Simulation summary

According to GGA-PBE, In2GaAs3 [Imm2] (+2% biaxial strain in the (001) plane, other dimensions held) has an avg. NN distance rNN of 2.592 Å, a shortest center-to-vertex distance in the As coordination polyhedron of 2.532 Å and a maximum distance from As to its first-shell neighbors of 2.709 Å.
According to WC, a two-dimensional (2D) nanosheet of TiSSe (on the lattice of SnSSe) has a valence band maximum below the vacuum level of 6.13 eV.
At the LDA level, WMo3Te8 [Pmm2] (+4.5% shear strain between [010] and [001]) shows an E_strained − E_unstrained of 4.157 meV/atom and a tangential stress of 1.140 GPa.
At the GFN1-xTB (tight binding) level, AgI [Fm-3m] (-0.8% biaxial strain in the (001) plane) shows an average volume per atom of 28.6 Å³ per atom. Experimentally, unstrained AgI (P6mm) has a volume of 34.45 Å³/atom (diffraction).
According to rev-vdW-DF2, Pb4SSe3 [Pm] (on the lattice of Sn4SSe3) has an avg. NN distance rNN of 2.880 Å and an average nearest-neighbor distance at the 3-coordinate Pb site of 2.935 Å.
At the GFN1-xTB (tight binding) level, B4N3P [R-3m] (+4.5% shear strain between [1-100] and [11-20]) shows an E_strained − E_unstrained of 11.20 meV/atom and a tangential stress of 7.306 GPa.
At the MACE-MPA-0+D3(BJ) (machine-learned potential) level, Mg2TiSiO6 [Cm] (remark: without LO-TO splitting) shows an ω_max(Γ) of 893 cm⁻¹.
At the HSE06@PBE level, HfSnGe4Si2O16 [C2/m] (+4.5% shear strain between [001] and [010]) shows a calculated band gap Eg of 4.01 eV.
According to r²SCAN, MgHgSeTe [R3m] (-1.5% uniaxial strain along [1-100]) has an average volume per atom of 30.8 Å³ per atom.
According to LDA, ZnV2Se4 [Fd-3m] has a total magnetic moment per atom of 0.56 Bohr magnetons per atom.
According to HSE06@PBE, WMoSe4 [P-3m1] has a calculated band gap Eg of 1.31 eV. In the lab, Mo0.5W0.5Se2 (monolayer, P63/mmc) shows an optical gap of 1.63 eV (monolayer, 12 K, photoluminescence).
At the PET-OMAD-S+D3(BJ) (machine-learned potential) level, Cd3F2Br2Cl2 [Fmmm] (+2% uniaxial strain along [010]) shows an E_strained − E_unstrained of 1.481 meV/atom and a uniaxial stress (tension positive) of 0.843 GPa.